Computed values

Calculations on Ba3Ca (space group Fm-3m, #225) with PBE yield an atomic volume of 57.3 Å3/atom. Calculations on indium nitride (space group P6_3/mmc, #194) with rSCAN yield an atomic volume of 13.0 Å3/atom. Measurements on InN (P63mc) find a volume of 15.39 Å³/atom (diffraction). Calculations on BeCe2As2Te (space group P-6m2, #187) with PBEsol yield an atomic volume of 30.8 Å3/atom. With MACE-MPA-0 (machine-learned potential), we obtain for WC-type chromium monocarbide (space group P-6m2, #187) ((0001) in-plane biaxial strain of -2%) an atomic volume of 7.9 Å3/atom. Calculations on NaLaZr2O6 (space group Fm-3m, #225) with MACE-MPA-0 (machine-learned potential) yield an atomic volume of 14.4 Å3/atom. Calculations on α-titanium nitride bromide (space group Pmmn, #59) ((001) in-plane biaxial strain of -1.5%) with PET-OMAD-S+D3(BJ) (machine-learned potential) yield an atomic volume of 16.7 Å3/atom. In experiments on unstrained TiNBr (Pmmn), the volume is 18.26 Å³/atom (diffraction). Calculations on tantalum diselenide (space group P6_3/mmc, #194) ((0001) in-plane biaxial strain of -0.75%) with PBE+D3(BJ) yield an atomic volume of 21.2 Å3/atom. Experiment gives unstrained TaSe2 (P63/mmc) a volume of 21.58 Å³/atom (diffraction). Calculations on La2CdSn (space group Amm2) with PBE yield an atomic volume of 32.3 Å3/atom. Calculations on AgScTe2 (space group I-42d, #122) (external pressure of 1 GPa) with PET-OMat-S (machine-learned potential) yield an atomic volume of 33.7 Å3/atom. Calculations on Ta3TiP4 (space group Pm-3m) with rSCAN yield an atomic volume of 15.9 Å3/atom. With PET-OMat-S (machine-learned potential), we obtain for Na4Zn2CS2 (space group P4/mmm, #123) an atomic volume of 19.3 Å3/atom. With PET-OMat-S (machine-learned potential), we obtain for La8Te (space group P-62m, #189) ((11-20) in-plane biaxial strain of +3%) an atomic volume of 37.4 Å3/atom.